[r2SCAN+rVV10] PdS (P-3m1), As substituting for S, under +2% of biaxial strain in the (0001) plane, 1 in 18: electronic DOS in a window of about ±0.4 eV centered on the Fermi energy = 0.551 states/eV per atom
[HISS] Ba2AuInO4 (P4/mmm): computed widest band gap in the vicinity of the Fermi level = 3.174 eV, computed ε(lowest unoccupied) − ε(highest occupied) = 3.174 eV
[HSE06 hybrid DFT] NiCu3O6 (#65), substitutional Cd on the Cu site (site 1 of 2), 1 in 9: electronic DOS in a window of about ±0.4 eV centered on the Fermi energy = 0.019 states/eV per atom, M_tot per cell = 10 μ_B, highest spin moment of any atom = 1.046 μ_B
[r2SCAN+SOC] Sr8RhAu2 (C2/m), Ag substituting for Au, 1 in 6 (remark: doubtful: it includes the strain energy of another functional's geometry): substitution energy = 1.3 eV
[r2SCAN meta-GGA] Ti8O15 (P-1): lattice parameter a = 5.532 Å, lattice parameter b = 7.121 Å, cell length c = 13.38 Å [expt.: a = 5.526 Å (X-ray diffraction, on the paper's own axes)]
[r2SCAN+SOC] Y5Ge3 (#193), substitutional Co on the Ge site, 16.7% Co: electronic DOS in a window of about ±0.4 eV centered on the Fermi energy = 0.632 states/eV per atom
[GGA-PBEsol] Hf2TiSe2Te4, substitutional Br on the Te site (next to 3 Hf) in a sheet, 1 in 12 (remark: doubtful): work function = 4.8 eV
[GGA-PBEsol] HfZrNi2Ge4 (#99), substitutional Mn on the Ni site, 1 in 8: substitution energy = 0.6 eV
[GGA-PBEsol] Sr2Rh2GeSi (#99), substitutional Ca on the Sr site (next to 4 Rh and 4 Si), 1 in 8: lattice parameter a = 4.092 Å, cell length c = 8.269 Å, average distance from the impurity site to the 8 nearest atoms = 3.114 Å, atomic volume change ΔΩ/Ω_0 = -2.191 %
[HSE03+SOC] LaScPd2Ga2 (#164), (10-10) facet, 3.8 Å film: work function = 4.1 eV
[r2SCAN meta-GGA] IrB (P-6m2), (11-20) surface, 4.5 Å film: computed energy band gap = 0.0 eV
[r2SCAN+rVV10] RbCrCl3 (#15), (110) facet, 12.0 Å film (remark: not the ground state): highest spin moment of any atom = 3.578 μ_B
[r2SCAN+SOC] CaIrP (#109), (100) facet, 8.3 Å film: work function = 3.3 eV
[vdW-DF2] Hf5TiC6 (#123), substitutional Y on the Hf site (site 3 of 3), 1 in 20: electronic DOS in a window of about ±0.4 eV centered on the Fermi energy = 0.166 states/eV per atom
[r2SCAN+rVV10] TaTi2SiC4 (P3m1), Ge substituting for C (next to 3 Si and 1 Ta), 1 in 16: electronic DOS in a window of about ±0.4 eV centered on the Fermi energy = 0.225 states/eV per atom
[HSE06 hybrid DFT] Cs2LiMnO4 (#36): lattice parameter a = 5.991 Å, lattice parameter b = 12.27 Å, cell length c = 8.206 Å
[N12] Nb4VGe3 (#140), (101) facet, 11.2 Å film: electronic DOS in a window of about ±0.2 eV centered on the Fermi energy = 0.672 states/eV per atom
[r2SCAN meta-GGA] Ti5CuSb3 (#193): lattice parameter a = 8.145 Å, cell length c = 5.477 Å [expt.: a = 8.02, c = 5.515 Å (Hf5Sn3Cu type)]
[HSE06 hybrid DFT] Sc4Pd2AuIn (#166), (11-20) facet, 4.7 Å film: work function = 3.6 eV
[TM] BaAgCuSb2 (P4/nmm), (100) surface, 7.1 Å film: work function = 3.9 eV
[GGA-PBEsol] Ni2CuIn2 (P-3m1), Mn substituting for Cu, 1 in 6: substitution energy = 0.0 eV
[MACE-MPA-0 (machine-learned potential)] layered perovskite distrontium ruthenate (#139), substitutional K on the Sr site, 1 in 10: substitution energy = 2.6 eV
[GLLB-SC] Sn2GeS3, 2D form: computed energy band gap = 2.5 eV
[PET-OMat-S (machine-learned potential)] Ag4Cu3 (#107), (100) facet, 5.6 Å film (remark: doubtful: the cells may differ in a second way, such as a distortion that only some of them made, so their differences needn't come from the stated change): surface energy = 1.0 J/m²